According to DFT-r2SCAN, triclinic Ce$_3$EuErN$_5$ (space group P-1, triclinic) has a V/N of 15.9 Å³/atom.

According to r2SCAN+rVV10, triclinic Au$_4$PCl (space group P-1, triclinic) has a V/N of 20.8 Å³/atom.

At the DFT-r2SCAN level, trigonal FeCr$_3$Te$_6$ (space group P-31c, trigonal) shows a V/N of 25.1 Å³/atom.

At the r2SCAN+rVV10 level, monoclinic LaBi$_2$ScO$_6$ (space group Pc, monoclinic) shows a V/N of 14.8 Å³/atom.

At the r2SCAN+rVV10 level, hexagonal Fe$_3$Sb$_2$ (space group P-6m2, hexagonal) shows a V/N of 16.7 Å³/atom.

According to DFT-r2SCAN, trigonal Sr$_3$WCr$_2$MnCu$_2$ (space group P-3m1, trigonal) has a V/N of 26.0 Å³/atom.

According to DFT-PBEsol, rhombohedral Nb$_2$FeC (space group R-3m, rhombohedral) has a V/N of 13.2 Å³/atom.

According to DFT-r2SCAN, Cr3NiB6 (space group Amm2) has a V/N of 8.0 Å³/atom.

According to r2SCAN+rVV10, Mg5Se3 (space group P-3m1) has a V/N of 24.4 Å³/atom.

At the DFT-r2SCAN level, trigonal Co$_2$Ge$_3$ (space group P-3m1, trigonal) (spin-restricted) shows a V/N of 13.6 Å³/atom.

According to r2SCAN+rVV10, orthorhombic GeTaS$_4$ (space group Imm2, orthorhombic) has a V/N of 21.3 Å³/atom.

According to DFT-r2SCAN, orthorhombic Zr$_2$Rh$_3$Si$_4$ (space group Cmce, orthorhombic) has a V/N of 15.0 Å³/atom.

According to DFT-r2SCAN, rhombohedral Ti$_3$Mn$_2$N (space group R32, rhombohedral) has a V/N of 13.3 Å³/atom.

At the DFT-r2SCAN level, CsCl-type AuZn shows a V/N of 15.6 Å³/atom. Experiment gives AuZn (Pm-3m) a volume of 15.48 Å³/atom (diffraction).

According to r2SCAN+rVV10, rhombohedral ZnSnSbAs (space group R3m, rhombohedral) has a V/N of 28.1 Å³/atom.

At the DFT-r2SCAN level, triclinic SrNbWTe$_5$ (space group P-1, triclinic) shows a V/N of 30.3 Å³/atom.

According to r2SCAN+rVV10, rhombohedral Sn$_4$As$_2$Se (space group R-3m, rhombohedral) has a V/N of 26.3 Å³/atom.

At the r2SCAN+rVV10 level, orthorhombic CuGaP (space group Amm2, orthorhombic) (spin-restricted) shows a V/N of 17.1 Å³/atom.

At the r2SCAN+rVV10 level, triclinic AgBi$_3$ (space group P-1, triclinic) shows a V/N of 30.8 Å³/atom.

According to DFT-r2SCAN, K3LiMgTi4Te9 (space group P3m1) has a V/N of 29.5 Å³/atom.

According to r2SCANh, GaNaTe2 (space group Pna2_1) has a V/N of 34.1 Å³/atom.

According to r2SCAN+rVV10, cubic K$_3$NbTe$_4$ (space group I-43m, cubic) has a V/N of 37.8 Å³/atom.

According to DFT-r2SCAN, tetragonal Ba$_2$Sr$_2$MnFeWSbO$_{12}$ (space group P4$_2$, tetragonal) has a V/N of 13.3 Å³/atom.

At the r2SCAN+rVV10 level, YTaF8 (space group C2/c) shows a V/N of 14.9 Å³/atom.